Q: What does MACE-MPA-0+D3(BJ) (machine-learned potential) give for ordered InGa0.5Al0.5O3 [R3]?
A: The G_H is 84.46 GPa, the VRH Young's modulus is 218.1 GPa, the elastic modulus C11 is 333.7 GPa, the elastic modulus C12 is 153.6 GPa, the elastic modulus C13 is 98.07 GPa and the elastic modulus C33 is 238.8 GPa.

Task: estimate the MACE-MPA-0 (machine-learned potential) result for RuCu3 [P-6m2].
Answer: G_H 58.10 GPa, VRH Young's modulus 155.3 GPa, elastic modulus C11 251.2 GPa, elastic modulus C12 144.5 GPa, elastic modulus C13 97.87 GPa and elastic modulus C33 249.1 GPa

In experiments on SnTe (Fm-3m), the shear modulus is 20.8 GPa (isotropic average of measured elastic constants), the Young's modulus is 51.2 GPa (ultrasonic pulse echo), the C11 is 109.3 GPa (298 K), the C12 is 2.1 GPa (cubic, 293 K), the C44 is 9.69 GPa (298 K) and the Poisson's ratio is 0.3 (ultrasonic pulse echo).
Task: estimate the LDA result for rock salt SnTe [Fm-3m].
Answer: G_H 32.89 GPa, VRH Young's modulus 81.26 GPa, elastic modulus C11 148.4 GPa, elastic modulus C12 2.50 GPa, elastic modulus C44 18.02 GPa and Poisson's ratio (Voigt–Reuss–Hill average) 0.235

As measured, W (Im-3m) has a shear modulus of 150 GPa (soft), a Young's modulus of 411 GPa (bcc), a C11 of 502 GPa (single crystal, 298 K), a C12 of 203 GPa (bcc, single crystal), a C44 of 151.4 GPa (bcc, single crystal, 298 K) and a Poisson's ratio of 0.28 (wire).
Q: What does EAM (force field) give for bcc W?
A: The G_H is 158.5 GPa, the VRH Young's modulus is 405.9 GPa, the elastic modulus C11 is 514.8 GPa, the elastic modulus C12 is 204.7 GPa, the elastic modulus C44 is 160.9 GPa and the Poisson's ratio (Voigt–Reuss–Hill average) is 0.280.

Task: estimate the PBEsol result for ordered Ba0.5Sr0.5HfO3 [P4/mmm].
Answer: G_H 106.1 GPa, VRH Young's modulus 264.7 GPa, Poisson's ratio (Voigt–Reuss–Hill average) 0.247, longitudinal wave velocity of the polycrystalline aggregate 6.275 km s⁻¹ and shear sound speed (polycrystalline) 3.638 km s⁻¹

Task: estimate the PET-OMat-S (machine-learned potential) result for NaCuCr2F8 [Immm].
Answer: G_H 21.00 GPa and VRH Young's modulus 55.53 GPa

Task: estimate the PET-OMat-S (machine-learned potential) result for NbWCrSi6 [I4mm].
Answer: G_H 141.9 GPa, VRH Young's modulus 340.1 GPa, elastic modulus C11 303.9 GPa, elastic modulus C12 133.6 GPa, elastic modulus C13 100.5 GPa and elastic modulus C33 419.9 GPa

Task: estimate the MACE-MPA-0 (machine-learned potential) result for IrNi3Si8 [Cmmm].
Answer: G_H 42.04 GPa, VRH Young's modulus 116.2 GPa, Poisson's ratio (Voigt–Reuss–Hill average) 0.381, longitudinal wave velocity of the polycrystalline aggregate 6.114 km s⁻¹, shear sound speed (polycrystalline) 2.678 km s⁻¹ and Debye temperature from elastic constants 373.6 K

Task: estimate the MACE-MPA-0 (machine-learned potential) result for Co2CuAl2 [P3m1].
Answer: G_H 48.39 GPa, VRH Young's modulus 128.6 GPa, elastic modulus C11 195.7 GPa, elastic modulus C12 112.8 GPa, elastic modulus C13 60.70 GPa and elastic modulus C33 264.9 GPa

Q: What does PBE give for InScSi2O7 [C2]?
A: The G_H is 65.19 GPa, the VRH Young's modulus is 171.3 GPa, the Poisson's ratio (Voigt–Reuss–Hill average) is 0.314, the longitudinal wave velocity of the polycrystalline aggregate is 7.664 km s⁻¹ and the shear sound speed (polycrystalline) is 3.993 km s⁻¹.

Measurements on Ir (Fm-3m) find a shear modulus of 214 GPa, a Young's modulus of 524 GPa (annealed) and a longitudinal speed of sound of 5.38 km/s (298 K). Measurements on Ir (fcc, Fm-3m) find a Poisson's ratio of 0.26 (298 K, annealed) and a transverse speed of sound of 3.05 km/s.
Q: What does GFN1-xTB (tight binding) give for hexagonal close-packed Ir?
A: The G_H is 69.41 GPa, the VRH Young's modulus is 187.4 GPa, the energy relative to fcc is 63.33 meV atom⁻¹, the Poisson's ratio (Voigt–Reuss–Hill average) is 0.350, the longitudinal wave velocity of the polycrystalline aggregate is 3.813 km s⁻¹ and the shear sound speed (polycrystalline) is 1.832 km s⁻¹.

Task: estimate the PET-OMat-S (machine-learned potential) result for W2NbCrN4 [P3m1].
Answer: G_H 174.4 GPa, VRH Young's modulus 439.6 GPa, elastic modulus C11 535.5 GPa, elastic modulus C12 189.8 GPa, elastic modulus C13 159.0 GPa and elastic modulus C33 666.0 GPa

Q: What does PET-OMat-S+D3(BJ) (machine-learned potential) give for HfSiC2 [P6_3mc]?
A: The G_H is 51.67 GPa, the VRH Young's modulus is 140.5 GPa, the elastic modulus C11 is 272.8 GPa, the elastic modulus C12 is 113.0 GPa, the elastic modulus C13 is 94.78 GPa and the elastic modulus C33 is 360.1 GPa.

Q: What does PBE give for KNaHI [P4mm]?
A: The G_H is 4.01 GPa, the VRH Young's modulus is 10.80 GPa, the elastic modulus C11 is 25.74 GPa, the elastic modulus C12 is 4.84 GPa and the elastic modulus C13 is 5.30 GPa.

Task: estimate the PET-OMat-S (machine-learned potential) result for Fe2PtPd [I4/mmm].
Answer: G_H 83.82 GPa, VRH Young's modulus 215.1 GPa, elastic modulus C11 224.8 GPa, elastic modulus C12 124.5 GPa, elastic modulus C13 131.1 GPa and elastic modulus C33 271.0 GPa

Task: estimate the PET-MAD-S 1.6 (machine-learned potential) result for CdHgZnS3 [P3m1].
Answer: G_H 18.31 GPa, VRH Young's modulus 50.01 GPa, elastic modulus C11 87.04 GPa, elastic modulus C12 46.82 GPa, elastic modulus C13 44.96 GPa and elastic modulus C33 112.2 GPa

Q: What does PBEsol give for wolframite-type ScTaO4?
A: The G_H is 74.31 GPa, the VRH Young's modulus is 196.5 GPa, the Poisson's ratio (Voigt–Reuss–Hill average) is 0.322, the longitudinal wave velocity of the polycrystalline aggregate is 6.380 km s⁻¹ and the shear sound speed (polycrystalline) is 3.270 km s⁻¹.

Task: estimate the MACE-MPA-0 (machine-learned potential) result for Mg2CdZnO4 [R-3m].
Answer: G_H 68.03 GPa, VRH Young's modulus 176.6 GPa, elastic modulus C11 247.2 GPa, elastic modulus C12 96.85 GPa, elastic modulus C13 88.72 GPa and elastic modulus C33 270.4 GPa

Q: What does SevenNet-l3i5+D3(BJ) (machine-learned potential) give for Sn4S7Se [P3m1]?
A: The G_H is 17.63 GPa, the VRH Young's modulus is 44.85 GPa, the elastic modulus C11 is 108.7 GPa, the elastic modulus C12 is 39.92 GPa, the elastic modulus C13 is 11.13 GPa and the elastic modulus C33 is 28.08 GPa.

Q: What does PET-MAD-S 1.6 (machine-learned potential) give for Ga7P4Sb3 [Cm]?
A: The G_H is 40.49 GPa, the VRH Young's modulus is 99.94 GPa, the Poisson's ratio (Voigt–Reuss–Hill average) is 0.234, the empirical Vickers hardness estimate is 6.114 GPa, the longitudinal wave velocity of the polycrystalline aggregate is 4.871 km s⁻¹ and the shear sound speed (polycrystalline) is 2.870 km s⁻¹.

When C (Fd-3m) is measured, the shear modulus is 534.3 GPa (diamond, Brillouin scattering), the Young's modulus is 1200 GPa (diamond, approximate value), the C11 is 1076.4 GPa (cubic, 298 K), the C12 is 125 GPa (diamond, 300 K) and the C44 is 577.4 GPa (cubic, 298 K).
Task: estimate the LDA result for diamond (C).
Answer: G_H 550.6 GPa, VRH Young's modulus 1183 GPa, elastic modulus C11 1109 GPa, elastic modulus C12 140.7 GPa and elastic modulus C44 600.1 GPa

When TaWNb (bcc, Im-3m) is measured, the Young's modulus is 316.7 GPa (film, nanoindentation).
Q: What does MACE-MPA-0 (machine-learned potential) give for TaWNb [Amm2]?
A: The G_H is 62.04 GPa, the VRH Young's modulus is 171.3 GPa, the Poisson's ratio (Voigt–Reuss–Hill average) is 0.381, the longitudinal wave velocity of the polycrystalline aggregate is 4.715 km s⁻¹, the shear sound speed (polycrystalline) is 2.071 km s⁻¹ and the Debye temperature from elastic constants is 268.0 K.

Task: estimate the PBEsol result for Sc2GaN3 [P3m1] (cell parameters taken from In2GaN3).
Answer: G_H 57.00 GPa, VRH Young's modulus 147.3 GPa, elastic modulus C11 211.6 GPa, elastic modulus C12 82.69 GPa and elastic modulus C13 74.37 GPa

Q: What does PET-OMat-S (machine-learned potential) give for TaW3 [Ama2]?
A: The G_H is 101.7 GPa and the VRH Young's modulus is 269.5 GPa.